crystal; space group; theory; high-frequency dielectric constant ε∞ (r2SCAN); lab value
YTlTe₂; R3̄m; r2SCAN meta-GGA; 8.87; -
chalcopyrite AgGaS2; I-42d; r2SCAN meta-GGA; 6.27; electronic permittivity 5.7 (optical reflectivity)
In₂BeS₄; I4̄2m; r2SCAN meta-GGA; 5.50; -
InScSe₂; R3̄m; r2SCAN meta-GGA; 10.81; -